DFT results

[r2SCAN+rVV10] PbTeS3 (space group Pnma): average atomic basin volume of lead from Bader analysis = 24.5 Å^3, average atomic basin volume of tellurium from Bader analysis = 20.0 Å^3, average atomic basin volume of sulfur from Bader analysis = 26.1 Å^3
[DFT-r2SCAN] Zr2GeSiS2 (space group P-4m2, tetragonal): incompressibility = 131 GPa
[DFT-r2SCAN] Y3Mg3Rh2Cu (space group P-62m): maximum ρλ over the transport axes = 28.6 ×10⁻¹⁶ Ω m²
[r2SCAN+rVV10] C19H20O4 (space group P1): V/N = 8.6 Å3/atom; vs measured: volume 9.29 Å³/atom (296 K, diffraction)
[r2SCAN+rVV10] KCdAsBr6 (space group P312, trigonal): zz component of the K electric-field-gradient tensor in its principal axis system = -0.54 ×10²¹ V/m², quadrupole asymmetry parameter for potassium = 0.00, magnitude of the K quadrupole coupling constant = 0.784 MHz, highest-frequency K NQR line = 0.392 MHz, zz component of the Cd electric-field-gradient tensor in its principal axis system = 0.61 ×10²¹ V/m², quadrupole asymmetry parameter for cadmium = 0.00
[r2SCAN+U] TlPuO3(SeO3) (space group P1, triclinic): V/N = 18.6 Å3/atom
[DFT-r2SCAN] La2Ni2Pd5In (space group P4/mbm, tetragonal): magnitude of the Ni quadrupole coupling constant = 24.4 MHz, highest-frequency Ni NQR line = 13.2 MHz, zz component of the In electric-field-gradient tensor in its principal axis system = -5.05 ×10²¹ V/m², quadrupole asymmetry parameter for indium = 0.00, magnitude of the In quadrupole coupling constant = 94.3 MHz, highest-frequency In NQR line = 15.7 MHz
[DFT-HSE06] AgBr2Cl6 (space group C2/c, monoclinic): maximum absolute site-projected moment within Ag spheres = 0.39 μB, maximum absolute site-projected moment within Cl spheres = 0.13 μB
[GW (G₀W₀@r2SCAN)] VCl3 (vanadium(III) chloride) (space group P-1, triclinic): computed energy band gap = 2.10 eV; vs measured: VCl3 (R-3): band gap 2.08 eV (film, 1 layer, 4.3 K, scanning tunnelling spectroscopy)
[r2SCAN+rVV10] Sn4TeSe2S (space group P2/m, monoclinic) (remark: metallic, and in good metals electrons carry most of the heat): bulk/shear modulus ratio = 1.74, longitudinal speed of sound = 3.98 km s⁻¹, sound velocity v_T (shear mode) = 2.27 km s⁻¹, average sound velocity = 2.52 km s⁻¹, θ_D = 249 K, minimum lattice thermal conductivity = 0.52 W/m-K
[DFT-r2SCAN] NbAuB (space group Cmcm, orthorhombic): V/N = 13.4 Å3/atom
[r2SCAN+rVV10] hexagonal potassium bismuthide (space group P63cm, hexagonal): V/N = 44.0 Å3/atom; vs measured: K3Bi (P63/mmc): volume 45.17 Å³/atom (diffraction)
[DFT-r2SCAN] BaRh6B4 (space group P6/mmm, hexagonal): reflectivity at 450 nm = 41 %, reflectivity at 550 nm = 49 %, reflectivity at 633 nm = 54 %, reflectivity at 650 nm = 55 %
[DFT-r2SCAN] TlBa2YF8 (space group I-4m2, tetragonal): hole eff. mass (ab plane) = 2.6 m0
[DFT-r2SCAN] CaAu4Al4 (space group P42/nmc): zz component of the Ca electric-field-gradient tensor in its principal axis system = -2.28 ×10²¹ V/m², quadrupole asymmetry parameter for calcium = 0.00, magnitude of the Ca quadrupole coupling constant = 2.25 MHz, highest-frequency Ca NQR line = 0.483 MHz, zz component of the Al electric-field-gradient tensor in its principal axis system = 0.92 ×10²¹ V/m², quadrupole asymmetry parameter for aluminum = 0.47
[DFT-r2SCAN] BaLaIn2 (space group P4/mmm): average atomic basin volume of barium from Bader analysis = 31.1 Å^3, average atomic basin volume of lanthanum from Bader analysis = 26.9 Å^3, average atomic basin volume of indium from Bader analysis = 40.5 Å^3
[DFT-r2SCAN] LaMgGe (space group Pnma, orthorhombic): total magnetic moment per atom = 0.26 μ_B/atom
[r2SCAN+U] Cs2PuTa3O12 (space group R-3m, rhombohedral): E_above_hull = 36 meV per atom, crystallographic density D_x = 6.99 g/cm^3
[DFT-r2SCAN] Sr3IrC4 (space group C2/m, monoclinic): plasma energy = 2.37 eV, RMS Fermi velocity = 3.76 ×10⁵ m/s, ρ_0λ product = 34.2 ×10⁻¹⁶ Ω m², ω_p,min = 1.60 eV, maximum plasma energy ħω_p = 2.81 eV, figure of merit ρλ along the optimal transport axis = 24.9 ×10⁻¹⁶ Ω m²
[DFT-r2SCAN] Mn5Sb4 (space group I4/m, tetragonal): N(E_F) with SOC = 0.32 per eV per atom
[r2SCAN+rVV10] H9Si3N (space group P-1, triclinic): ΔH_f = -0.16 eV/atom
[DFT-r2SCAN] Sc6CuGa5 (space group Cmmm): Ga 4p orbital occupancy per atom = 2.5, Ga 4p-band center vs. E_F (occupied states) = -2.53 eV
[r2SCAN+U+rVV10 shifted to the HSE06 gap] CsCo4Cl8 (space group P3, trigonal): ordinary refractive index at 589 nm = 1.93, refractive index n_c at 589 nm = 1.42
[DFT-r2SCAN] YNbB4 (space group Immm): imaginary part of the interband dielectric function at 3 eV = 11, imaginary part of the interband dielectric function at 5 eV = 10